When FeB-type LaSi (space group Pnma) is calculated with DFT (r2SCAN), the density is 5.35 g/cm³. Experimentally, it has a density of 5.43 g/cm³ (X-ray).

We ran DFT (r2SCAN) on CuF₆KPd (space group Pmmm) and found that its magnetic moment is 0.00 Bohr magnetons per atom.

We ran DFT (r2SCAN) on K₂Se₃ (space group Pnma) and found that its electronic contribution to the dielectric constant from r2SCAN is 4.77.

When FeGa₂S₄ (space group I-4) is calculated with r2SCAN+rVV10, the shear elastic modulus is 21 GPa and the Young modulus is 56 GPa.

We ran DFT (r2SCAN) on CoB (space group P213) and found that its bulk modulus B0 is 300 GPa.

When Mo₈PtTi (space group P4mm) is calculated with DFT (PBE), the volume is 15.8 Å3/atom.

When Cu₄LiTi (space group F-43m) is calculated with DFT (r2SCAN), the formation energy is 0.01 eV atom⁻¹.

When Cl₄NaY (space group P2/c) (ion: Na, by: vacancy, directions: 1) is calculated with a learned potential (on structures that it relaxed and DFT didn't), the Em for Na vacancy migration (ML potential) is 0.47 eV.

We ran DFT (r2SCAN) on Co₄Cs₃O₁₂ (space group P-6m2) and found that its formation energy is -1.00 eV atom⁻¹.

We ran hybrid DFT (HSE06) on BeLi₃O₃Rb (space group Cmcm) and found that its calculated Eg^dir is 5.96 eV.

When cubic MnO₄Ti₂ is calculated with DFT (r2SCAN), the density is 4.56 g/cm³, the cohesive energy of the solid is 6.24 eV atom⁻¹ and the density of states at the Fermi level is 0.439 per eV per atom. Experimentally, it has a density of 4.37 g/cm³ (spinel, pycnometry).

When ClInTe (space group Pnnm) is calculated with r2SCAN+rVV10, the formation energy is -0.88 eV atom⁻¹.

We ran DFT (r2SCAN) on α-Al₂O₃ (space group R-3c) (spin-unpolarized) and found that its volume is 8.5 Å3/atom. Experiment gives Al2O3 (R-3c) a volume of 8.50 Å³/atom (diffraction).

When SbSe₃SnTl (space group P6₃) is calculated with r2SCAN+rVV10, the bulk modulus B0 is 26 GPa.

When Na₃O₁₂Ru₄ (space group R-3m) is calculated with DFT (r2SCAN), the volume is 13.5 Å3/atom.

We ran DFT (r2SCAN) on Li₃MoO₆ (space group Cmc2₁) and found that its formation energy is -1.88 eV atom⁻¹.

We ran DFT (r2SCAN) on CrF₆V (space group R-3) and found that its shear elastic modulus is 43 GPa and its Young modulus is 95 GPa.

When BiCs (space group P2₁/c) is calculated with DFT (PBE), the density is 5.34 g/cm³, the energy relative to competing phases is 1 meV/atom and the cohesive energy of the solid is 2.02 eV atom⁻¹.

When BaInLiP₂ (space group C2/m) is calculated with DFT (PBE), the magnetic moment is 0.00 Bohr magnetons per atom.

We ran hybrid DFT (HSE06) on F₆K₂Mn (space group P-3m1) and found that its calculated band gap is 5.67 eV.

When antiperovskite CSc₃Tl is calculated with DFT (r2SCAN), the density is 6.25 g/cm³, the cohesive energy of the solid is 5.12 eV atom⁻¹ and the density of states at the Fermi level is 0.06 per eV per atom.

We ran hybrid DFT (HSE06) on Bi₃F₂HO₄ (space group P1) and found that its calculated band gap is 4.28 eV.

When CuLi₅O₄ (space group C2/m) is calculated with DD-r2SCANH with spin-orbit coupling, the excess of the smallest direct bandgap over the fundamental bandgap at the DD-r2SCANH level is 0.45 eV.

We ran rev-vdW-DF2 on O₃SbTl₃ (space group P31m) and found that its formation energy is -0.85 eV atom⁻¹.